{"formula": "CsCl-type AgLi", "xc": "r2SCAN", "volume [Å³/atom]": 15.6, "measured": "volume 15.90 Å³/atom (diffraction)"}
{"formula": "intermetallic LiPtGa₂", "sg": "#225", "xc": "PBE", "unit cell dimension a [Å]": 6.183, "density [g cm⁻³]": 9.594, "average nearest-neighbor distance [Å]": 2.677, "measured": "a = 6.055 Å (filled CaF2 type)"}
{"formula": "HfSiO₄", "sg": "#166", "case": "+1.5% biaxial strain in the (0001) plane, other dimensions held", "xc": "r2SCAN", "remark": "doubtful", "hole effective mass (harmonic mean over directions) [m_e]": 1.950}
{"formula": "titanium vanadium oxide (Ti₅VO₁₀)", "sg": "#38", "xc": "LDA", "remark": "doubtful: it includes the strain energy of another functional's geometry", "enthalpy of formation [eV atom⁻¹]": -3.24}
{"formula": "Ga5AlP6", "sg": "Pm", "case": "-3% biaxial strain in the (001) plane", "xc": "GFN1-xTB (tight binding)", "strain energy [meV atom⁻¹]": 20.38, "average of the two in-plane principal stresses (tension taken as positive) [GPa]": -5.140}
{"formula": "palladium antimonide (PdSb₂)", "sg": "#205", "xc": "WC", "density of states within about 0.4 eV of the Fermi energy [states/eV per atom]": 0.322}
{"formula": "Sn₃C₂Ge", "sg": "#156", "case": "at 6 GPa", "xc": "PBE", "density of states within about 0.4 eV of the Fermi energy [states/eV per atom]": 0.189}
{"formula": "α-PbO2-type SnO₂", "sg": "#60", "xc": "PBEsol", "volume [Å³/atom]": 12.0, "measured": "SnO2 (P42/mnm): volume 11.97 Å³/atom (diffraction)"}
{"formula": "cubic GeTe", "xc": "LDA (VWN)", "calculated energy band gap [eV]": 0.40, "measured": "GeTe (amorphous): optical gap 0.52 eV (298 K, photon energy where absorption coefficient is 100 cm-1)"}
{"formula": "body-centered tetragonal ZnO", "case": "-1.5% uniaxial strain along [100]", "xc": "PET-OMat-S (machine-learned potential)", "lowest zone-centre optic mode frequency (negative when imaginary) [1/cm]": 52.22}
{"formula": "intermetallic LiIr₂Sn", "sg": "#225", "xc": "optB88-vdW", "density of states within about 0.2 eV of the Fermi energy [states/eV per atom]": 0.275, "mean carrier speed at the Fermi energy [10⁵ m/s]": 9.219}
{"formula": "CdSiN₂", "sg": "#160", "xc": "PET-OMat-S+D3(BJ) (machine-learned potential)", "enthalpy of formation [eV atom⁻¹]": -0.24}
{"formula": "intermetallic Cu₂CdSn", "sg": "#187", "case": "+1.2% biaxial strain in the (11-20) plane", "xc": "PBE", "volume [Å³/atom]": 19.2}
{"formula": "B2 TiCu", "sg": "Pm-3m", "xc": "PBEsol", "enthalpy of formation [eV atom⁻¹]": -0.05, "measured": "TiCu (P4/nmm): formation enthalpy -22.25 kJ/mol (calorimetry)"}
{"formula": "barium zirconium titanium oxide (Ba₂ZrTiO₆)", "sg": "#225", "case": "+1% biaxial strain in the (001) plane", "xc": "LDA", "hole effective mass (harmonic mean over directions) [m_e]": 1.138, "strain energy [meV atom⁻¹]": 3.126, "average of the two in-plane principal stresses (tension taken as positive) [GPa]": 3.701}
{"formula": "Sr2HfPbO6", "sg": "Pmm2", "xc": "MACE-MPA-0 (machine-learned potential)", "remark": "without LO-TO splitting", "highest optical phonon frequency at Γ [1/cm]": 695}
{"formula": "GeSi₉C₄", "sg": "#8", "case": "+1.5% biaxial strain in the (100) plane", "xc": "GFN1-xTB (tight binding)", "density of states within about 0.4 eV of the Fermi energy [states/eV per atom]": 0.081, "strain energy [meV atom⁻¹]": 5.445, "average of the two in-plane principal stresses (tension taken as positive) [GPa]": 3.768}
{"formula": "zirconium chromium boride (Zr₂CrB₂)", "sg": "#127", "case": "+1% biaxial strain in the (001) plane", "xc": "PBE", "remark": "not the ground state", "net magnetic moment μ [μ_B/atom]": 0.19}
{"formula": "niobium molybdenum selenide (NbMoSe₄)", "sg": "#187", "case": "-1.5% biaxial strain in the (0001) plane", "xc": "PBEsol", "density of states within about 0.2 eV of the Fermi energy [states/eV per atom]": 0.464}
{"formula": "Hf₂CTe₂", "sg": "#139", "xc": "PET-OMat-S (machine-learned potential)", "remark": "doubtful: it includes the strain energy of another functional's geometry", "enthalpy of formation [eV atom⁻¹]": -0.56}
{"formula": "Ag₃AsS₃", "sg": "#161", "case": "-3% uniaxial strain along [0001]", "xc": "PBEsol", "volume [Å³/atom]": 20.3, "measured": "unstrained Ag3AsS3 (R3c): volume 20.85 Å³/atom (63 K, diffraction)"}
{"formula": "zirconium titanium silicide (Zr₃TiSi₄)", "sg": "#6", "xc": "PBEsol", "density of states within about 0.2 eV of the Fermi energy [states/eV per atom]": 0.283}
{"formula": "thallium scandium oxide (TlScO₂)", "sg": "#166", "xc": "PW91", "calculated energy band gap [eV]": 0.87}
{"formula": "intermetallic TiWAl₂", "sg": "#47", "xc": "TPSS", "density of states within about 0.2 eV of the Fermi energy [states/eV per atom]": 0.509, "mean carrier speed at the Fermi energy [10⁵ m/s]": 4.254}